| compound | space group | system | measured | theory | remark | result |
|---|---|---|---|---|---|---|
| monoclinic zirconium dioxide(010) surface | P2$_1$/c | 7.8-Å-thick slab | bulk ZrO2 (monoclinic, P21/c): smallest direct gap = 5.3 eV (electron energy loss spectroscopy) | HSE06@PBE | - | calculated E$_g$^dir 3.531 eV |
| Al$_2$SeS(100) surface | Pmn2$_1$ | 7.5-Å-thick slab | - | HSE06@PBE | - | E$_{vac}$ − E$_{CBM}$ 3.7 eV |
| InAlO$_3$ | C2/m | - | - | MACE-MPA-0 (machine-learned potential) | - | formation energy -2.3 eV/atom |
| hexagonal Laves phase CaMg$_2$ | - | $\mathrm{Vac_{Mg}}^{0}$ defect (6-fold site), simulation box of 36 atoms | - | DFT (r2SCAN) | - | density of states within about 0.4 eV of the Fermi energy 0.615 states/eV per atom |
| H4NBr | P-43m | (110) surface, 8.4 Å film | - | PBE0@PBE | - | calculated E$_g$^dir 5.604 eV |
| MoW2S6 | Cm | sheet, 1 layer | - | DFT (PBE) | - | calculated E$_g$^dir 1.658 eV |
| Cd$_3$Hg$_3$Se$_2$Te$_4$ | P1 | $\mathrm{Sb_{Se}}$ defect (site 1 of 2), 1/4 substitution | - | DFT (r2SCAN) | - | substitution energy E$_{sub}$ 1.7 eV |
| LiAuSn(10$\bar{1}$0) surface | P6$_3$/mmc | 4.1-Å-thick slab | - | PET-OMAD-S (machine-learned potential) | - | γ$_{surf}$ 1.0 J/m² |
| MoSiO$_4$ | Cmmm | $\mathrm{F_{O}}$ defect (next to 1 Si), doped with 12.5% fluorine | - | DFT (PBEsol) | doubtful: the cells may differ in a second way, such as a distortion that only some of them made, so their differences needn't come from the stated change | lattice constant a 6.370 angstrom; lattice parameter b 6.752 angstrom; cell length c 2.708 angstrom; mean dopant–nearest-neighbour distance 2.087 angstrom; lattice volume change on a per-atom basis 4.388 % |
| MgCdZnTe$_3$(11$\bar{2}$0) surface | P3m1 | 9.1-Å-thick slab | - | DFT (PBE) | - | γ$_{surf}$ 0.2 J/m² |
| FePtPd | P1 | - | - | EAM (force field) | - | volume 14 Å³/atom |
| MgCdZn4O6 | Cm | neutral Zn vacancy (site 1 of 4), 36-atom cell | - | DFT (PBE) | - | net spin magnetic moment per cell 1.936 Bohr magnetons; maximum site-projected spin moment 0.232 Bohr magnetons |
| Fe$_3$Co$_2$Ni | Cmmm | - | - | r2SCAN+rVV10 | - | calculated bandgap energy 0.0 eV |
| W$_2$S$_3$Se | Cm | 2D sheet, 3 monolayers | - | r2SCAN+rVV10 | - | hole effective mass (harmonic mean over directions) 0.852 m_e |
| SnGe$_2$Si$_3$N$_8$ | C2 | $\mathrm{Vac_{Ge}}^{0}$ defect, simulation box of 28 atoms | - | DFT (r2SCAN) | - | net spin magnetic moment per cell 4 Bohr magnetons |
| CsPbBr$_3$ (cesium lead bromide) | I4/mcm | (100) slab, 11.9-Å-thick slab | - | DFT (PBE) | doubtful: it includes the strain energy of another functional's geometry | γ$_{surf}$ 0.1 J/m² |
| Hf$_4$NiP | P4/mcc | - | - | optB86b-vdW | - | density of states within about 0.4 eV of the Fermi energy 0.812 states/eV per atom |
| TiO2 | Pnma | (001) surface, 4.5 Å film | bulk TiO2 (anatase, I41/amd): band gap = 3.2 eV (bulk) | DFT (r2SCAN) | - | calculated bandgap energy 2.6 eV |
| 3C-SiC | F-43m | (110) surface, 4.6 Å film, hydrogen-capped | - | DFT (PBE) | - | E$_{vac}$ − E$_{CBM}$ 2.5 eV |
| Ge$_3$Si$_8$P | Cm | pair in the close arrangement | - | MACE-MPA-0 (machine-learned potential) | - | pair binding energy (negative = bound) 0.376 eV |
| CsTiBr$_3$ | P6$_3$/mmc | - | - | DFT (PBEsol) | - | density of states within about 0.4 eV of the Fermi energy 0.521 states/eV per atom; spin polarization near E$_F$ 73.77 %; maximum site-projected spin moment 0.919 Bohr magnetons |
| Ag$_3$In$_3$Sn$_2$ | P3m1 | $\mathrm{Zn_{In}}$ defect (next to 9 In and 3 Sn), 1/12 substitution | - | DFT (LDA) | doubtful | substitution energy E$_{sub}$ 0.4 eV |
| willemite-II silicon nitride | - | $\mathrm{Vac_{Si}}^{0}$ defect, simulation box of 28 atoms | - | DFT (LDA) | - | net spin magnetic moment per cell 4 Bohr magnetons; maximum site-projected spin moment 0.232 Bohr magnetons |
| stishovite (silica) | P4$_2$/mnm | (001) slab, 9.4-Å-thick slab | SiO2 (amorphous): electron affinity = 0.9 eV (298 K) | HSE06@PBE | - | E$_{vac}$ − E$_{CBM}$ 3.6 eV |
| brucite MgH2O2 | P-3m1 | sheet, 1 layer | - | PBE+rVV10L | - | valence band maximum below the vacuum level 4.5 eV |
| zinc-blende GaN | F-43m | (110) surface, 20.7 Å film | bulk GaN (zincblende, F-43m): band gap = 3.3 eV (0 K) | HSE06@PBE | - | calculated E$_g$^dir 2.817 eV |
| white tin (tin) | - | (110) slab, 4.1-Å-thick slab | - | DFT (PBE) | - | density of states within about 0.2 eV of the Fermi energy 0.560 states/eV per atom |
| WMo$_3$S$_7$Te | P3m1 | $\mathrm{H_{i}}^{0}$ defect, 36-atom simulation cell, with respect to the elemental phases | - | PBE+D3(BJ) | - | defect formation enthalpy ΔH$_f$ 0.7 eV |
| WMoN$_2$ | P3m1 | $\mathrm{In_{Mo}}$ defect, 1/9 substitution | - | DFT (PBEsol) | - | substitution energy E$_{sub}$ 1.9 eV |
| MoCo$_2$B$_4$(100) surface | Immm | 6.0-Å-thick slab | - | DFT (PBE) | - | nearest-neighbor distance averaged over all atoms 1.915 angstrom; vertical distance between the film's topmost and bottommost nuclei 4.755 angstrom; minimum atomic pair distance r$_{min}$ 1.716 angstrom |
| GaAlN$_2$ | P3m1 | $\mathrm{Vac_{Ga}}^{0}$ defect (site 3 of 3), 48-atom simulation cell, with respect to the elemental phases | - | MACE-MPA-0 (machine-learned potential) | - | defect formation enthalpy ΔH$_f$ 6.3 eV |
| Sc$_4$InGa(11$\bar{2}$0) surface | P$\bar{6}$m2 | 9.9-Å-thick slab | - | DFT (PBE) | - | calculated bandgap energy 0.0 eV |